DFT results

| Compound | Space group | Case | measured | Functional | Remark | Result |
|---|---|---|---|---|---|---|
| HS | F-43m, #216 | - | - | rev-vdW-DF2 | - | density of states within about 0.2 eV of the Fermi level 0.521 states/eV per atom; mean Fermi velocity 6.481 10⁵ m/s; energy relative to the P41212 structure 851.0 meV/atom |
| Ge2S4Se3Sn2Te | - | 2D sheet, in-plane strain: -1.6%, biaxial | - | DFT-PBEsol | - | mean distance to the nearest neighbour 2.514 Å; height between the outermost atoms 3.370 Å; longest distance from Ge to its first shell of neighbours 2.732 Å |
| SeTeZn2 | R3m, #160 | +3% strain along the [0001] axis, no transverse cell relaxation | - | DFT-PBEsol | - | energy relative to the unstrained cell 6.759 meV/atom; uniaxial stress, positive in tension 2.969 GPa |
| PdSi4Ti2Zr | Pm, #6 | uniaxial strain ∥ [010]: +1.5% | - | DFT-PBEsol | - | longest distance from Ti to its first shell of neighbours 2.779 Å; mean transverse strain -0.617 % |
| SSnTe | P3m1, #156 | at 4 GPa | - | PBE+D3(BJ) | - | volume 24 Å³/atom |
| CdFeO2 | P4/mmm, #123 | at 1.5 GPa | - | DFT-PBEsol | - | density of states within about 0.2 eV of the Fermi level 0.506 states/eV per atom; mean Fermi velocity 3.588 10⁵ m/s; spin polarisation near the Fermi level -62.96 %; largest spin moment on one atom 2.874 μB |
| Ge7Si5 | Cm, #8 | - | - | r2SCAN+rVV10 | doubtful: it includes the strain energy of another functional's geometry | formation energy 0.0 eV/atom |
| tetragonal BiFeO3 | - | - | BiFeO3 (perovskite): saturation moment per atom = 0.01 μB (in a saturating field, 5 K, weak ferromagnetism of canted antiferromagnet, epitaxial film, SQUID magnetometry) | LDA+U | - | magnetic moment 0.0 μB/atom |
| PdSi2Ti | P2_1/m, #11 | biaxially strained by +2.4% in the (100) plane | - | DFT-PBEsol | - | volume 15 Å³/atom |
| TiMo3CN3 | P3m1 | +2.25% shear strain between [1-100] and [0001] | - | DFT (r2SCAN) | - | mean distance to the nearest neighbour 2.144 Å; shortest distance from Mo to its first shell of neighbours 2.127 Å; longest distance from Mo to its first shell of neighbours 2.266 Å |
| Mn3Ga | Pm | -0.75% biaxial strain in the (001) plane | unstrained Mn3Ga (tetragonal, I4/mmm): density = 7184 kg/m³ (300 K, from X-ray cell) | DFT-PBEsol | - | lattice constant a 4.914 Å; lattice constant b 4.153 Å; lattice constant c 5.162 Å; density 8.405 g/cm³; mean distance to the nearest neighbour 2.426 Å; shortest distance from Mn to its first shell of neighbours 2.395 Å |
| FePO4 | Cmcm | - | FePO4 (phase not stated): formation enthalpy = -299.6 kcal/mol, or -2.165 eV/atom (298 K) | DFT-PBEsol | - | formation energy -1.8 eV/atom |
| LiMg | P-6m2, #187 | biaxially strained by +0.75% in the (10-10) plane | - | MEAM (force field) | - | lowest optical phonon at the zone centre (negative if imaginary) 87.83 cm⁻¹ |
| CdCl2 | R-3m, #166 | - | density = 4.08 g/cm³, a = 3.845, c = 17.457 Å (CdCl2 type) | PBE+D3(BJ) | - | density 4.057 g/cm³; mean distance to the nearest neighbour 2.655 Å; lattice constant a 3.858 Å; lattice constant c 17.46 Å; mean distance from the Cd site to its 6 nearest neighbours 2.655 Å |
| tetragonal perovskite BaO3Ti | - | +1% strain along the [100] axis, no transverse cell relaxation | BaO3Ti (P4mm): electron mass = 6.5 m_e (n-type) | DFT (r2SCAN) | - | electron effective mass 0.68 m_e |
| FeNa3O4 | Pmn2_1, #31 | biaxially strained by +0.8% in the (001) plane | - | DFT (LDA) | - | largest spin moment on one atom 1.921 μB; energy relative to the unstrained cell 0.459 meV/atom; mean in-plane stress, positive in tension 0.862 GPa |
| GeSi | Cm, #8 | - | - | Tersoff (force field) | - | bulk modulus 86 GPa |
| rock-salt NNb | - | - | bulk modulus = 292 GPa (single crystal, from measured single-crystal elastic constants) | DFT-PBE | - | bulk modulus 306 GPa |
| BeO | P42/mnm | - | volume = 6.97 Å³/atom (diffraction) | DFT-PBEsol | - | volume 7 Å³/atom |
| CuF6Li3 | Pna2_1, #33 | - | - | DFT-PBE | - | volume 10 Å³/atom |
| D022 Pt3V | - | - | Pt3V (phase not stated): ordered moment = 1 μB (for V, 1.7 K, atomically ordered) | DFT (r2SCAN) | - | density of states within about 0.2 eV of the Fermi level 0.750 states/eV per atom; mean Fermi velocity 4.039 10⁵ m/s; spin polarisation near the Fermi level 42.78 %; largest spin moment on one atom 1.270 μB |
| Fe3Mo3Si6Zr | Cmm2, #35 | - | - | DFT-PBE | not the ground state | density 6.330 g/cm³; mean distance to the nearest neighbour 2.512 Å; lattice constant a 5.107 Å; lattice constant b 9.038 Å; lattice constant c 8.128 Å; mean distance from the Si site to its first shell of neighbours 2.587 Å |
| BiFeO8Ta2 | Cm, #8 | uniaxial strain ∥ [010]: -1% | - | DFT-PBEsol | - | magnetic moment 0.4 μB/atom |
| AgCuCl2 | P4/mmm | - | - | PET-OMat-S (machine-learned potential) | - | formation energy -0.4 eV/atom |